DFT results

tetragonal Y2SiS (P4/mmm) by PET-OMAD-S (machine-learned potential) => energy of formation -1.49 eV/atom
orthorhombic strontium oxide (SrO3) (Aea2) by optB88-vdW => energy of formation -1.77 eV/atom
Hf2CuNi (Amm2), on the lattice of Hf2PtNi by r²SCAN => mean distance to the nearest neighbour 2.675 Å, mean distance from the Cu site to its 9 nearest neighbours 2.727 Å
cubic ordered MgS0.25Se0.75 (Pm-3m), -0.5% uniaxial deformation along [001] by PBEsol => static permittivity 19.2
TaSb2 (Immm) by MVS => calculated band gap 0.00 eV; vs lab value: TaSb2 (C2/m): band gap 0 eV (a metal, no gap)
tetragonal Ru3Pt2Ni intermetallic (P4/mmm), biaxially strained by +0.75% in the (100) plane by HSE06 => calculated band gap 0.00 eV
orthorhombic ZnGa2GeN4 (Pmm2) by HSE06 => calculated band gap 1.76 eV; vs lab value: ZnGa2GeN4 (alloy, P63mc): band gap 3.02 eV
rhombohedral sodium strontium tin bromide (Na2SrSnBr6) (R3) by PBEsol => static permittivity 9.7
tetragonal Ti2ZnSn intermetallic (P4/mmm) by rMS-RPBEl => calculated band gap 0.00 eV
rhombohedral Ag3Sn4 intermetallic (R-3m) by WC (remark: without LO-TO splitting) => top optical phonon 185 cm-1
monoclinic N2S3O (Cc), P = 2 GPa by MACE-MPA-0+D3(BJ) (machine-learned potential) (remark: doubtful: it relaxed to a cell whose proportions differ from the given one's by over 8%) => lowest optical phonon at the zone centre (negative if imaginary) 23.23 cm⁻¹
SnSb3 (Pmm2) by HSE06 => density of states within about 0.4 eV of the Fermi level 0.372 states/eV per atom
tetragonal Mg3Hf2Ru intermetallic (P4/mmm) by HSE06 => calculated band gap 0.00 eV
tetragonal magnesium copper gallium selenide (Mg2CuGaSe4) (I-42m) by PET-OMat-S (machine-learned potential) => elastic constant C44 27.50 GPa, Poisson's ratio (Hill average) 0.319, longitudinal speed of sound in a polycrystal 4.375 km/s, transverse speed of sound in a polycrystal 2.256 km/s, elastic Debye temperature 258.2 K
NbIrZn (P-6m2) by HISS => calculated band gap 0.00 eV
tetragonal TiW2Al2 intermetallic (P4/mbm) by PBEsol => phonon-limited resistivity at 300 K 51.3 μΩ cm
tetragonal TiRh2Al3 intermetallic (P4/mmm) by HSE06 => energy of formation -1.04 eV/atom
hexagonal Ta3Mo3Ge2Si (P-62m) by PBEsol => lowest optical phonon at the zone centre (negative if imaginary) 85.94 cm⁻¹, resistivity from phonons at 300 K (in the basal plane) 83.71 μΩ cm, resistivity from phonons at 300 K (along c) 33.80 μΩ cm, electron-phonon coupling constant λ 0.317, electrons' mean free path at 300 K 4.899 nm
tetragonal Ta3Cu2 intermetallic (I4/mmm), P = 4 GPa by EAM (force field) (remark: without LO-TO splitting) => top optical phonon 208 cm-1
CsBiO2 (C2/c) by r2SCAN+D3(BJ) => mean electronic relative permittivity 3.709, long-wavelength refractive index (mean over directions) 1.926
tetragonal B2NP (P-4m2), P = 6 GPa by LAK => volume 8.5 Å³/atom
cubic ZrCoNi4 intermetallic (F-43m), P = 2.5 GPa by EAM (force field) => lowest optical phonon at the zone centre (negative if imaginary) 76.14 cm⁻¹
orthorhombic V2Mo intermetallic (Fmmm) by PET-OMat-S (machine-learned potential) => bulk modulus 199 GPa
Ag3CuIn2 (Pm) by PBEsol+D3(BJ) (remark: doubtful: it includes the strain energy of another functional's geometry) => energy of formation -0.01 eV/atom
rhombohedral As4Se3 (R-3m), P = 1.5 GPa by rVV10 (remark: without LO-TO splitting) => top optical phonon 256 cm-1
trigonal Sn2TiS2Se4 (P-3m1), biaxially strained by +1.5% in the (0001) plane by rVV10 => lowest optical phonon at the zone centre (negative if imaginary) -150.9 cm⁻¹
AgSbSe3 (Cmcm) by PBEsol => energy of formation -0.06 eV/atom
PdAuIn2 (Fm-3m) by BEEF-vdW => energy of formation -0.26 eV/atom
rhombohedral Al4BAs3Sb2 (R3m), P = 2 GPa by r²SCAN => volume 23.1 Å³/atom
hexagonal InGaO3 (P63/mmc), P = 3 GPa by r²SCAN => volume 11.3 Å³/atom; vs lab value: InGaO3 (P63/mmc) at ambient pressure: volume 11.42 Å³/atom (diffraction)
monoclinic vanadium lead chloride (VPb2Cl6) (C2/m) by HSE12s => calculated band gap 3.04 eV
monoclinic titanium selenide (TiSe2) (P21/c) by PBEsol => volume 20.1 Å³/atom; vs lab value: TiSe2 (P-3m1): volume 21.80 Å³/atom (diffraction)